| Compound | Space group | Case | Method | Remark | Result | expt. |
|---|---|---|---|---|---|---|
| magnesium tungstate | C2/m | - | r2SCAN | - | volume 13.4 Å³ per atom | MgWO4 (P2/c): volume = 10.98 Å³/atom (diffraction) |
| Ca2O8Ti3 | C2/m | - | r2SCAN+rVV10 | - | density 3.69 g/cm³; energy above competing phases 19 meV/atom; cohesive energy 6.69 eV/atom | - |
| ordered Mg0.5Cd2.5As2 | Pbca | - | r2SCAN+rVV10 | - | volume 25.1 Å³ per atom | - |
| Ga2MgTe4 | P-42m | - | HSE06 | - | computed least direct gap 1.48 eV | - |
| MnO4TiV | P4122 | - | r2SCAN+U with independent particles and r2SCAN+U's gap, where absorption reaches 1 per μm | - | photon energy at which absorption reaches 1 per μm 1.11 eV | - |
| BBe4C | P4/mmm | - | r2SCAN | - | density 2.22 g/cm³; energy above competing phases 91 meV/atom; cohesive energy 4.90 eV/atom; states at Fermi level 0.14 per eV per atom | - |
| Au3Pt9Sb16Y3Zr9 | R3m | - | r2SCAN | - | net moment 0.00 μB per atom | - |
| Na2PdH4 | I4/mmm | - | G₀W₀@r2SCAN | - | least direct gap by G0W0 from r2SCAN 4.34 eV; excess of the least direct gap over the band gap by G0W0 from r2SCAN 0.00 eV | - |
| PtTiO4 | I41md | - | HSE06 | - | computed least direct gap 2.36 eV | - |
| O2Sc2Se | I4/mmm | - | HSEsol | - | computed band gap 1.88 eV | - |
| ScHSe | P-6m2 | - | r2SCAN | - | shear modulus 76 GPa; Young's modulus 181 GPa | - |
| pyrochlore lanthanum dititanate(210) surface | - | - | r2SCAN | perhaps lowered by a distortion | surface energy 1.38 J/m² | - |
| Cu4Pb9S2Se9 | C2/m | - | Meep, on r2SCAN with the gap of HSE06 | - | wire-grid extinction ratio at 365 nm 52.1 dB; wire-grid transmittance at 365 nm 55 % | - |
| Mg3Rh4Al | I41/amd | (102) surface | r2SCAN | - | surface energy 1.83 J/m² | - |
| CoKNa2O8V2 | P-3 | - | r2SCAN+rVV10 | - | energy of formation -2.28 eV per atom | - |
| V13O16 | I-43m | - | r2SCAN | - | lead of parallel spins over the best other order -222 meV per magnetic atom | - |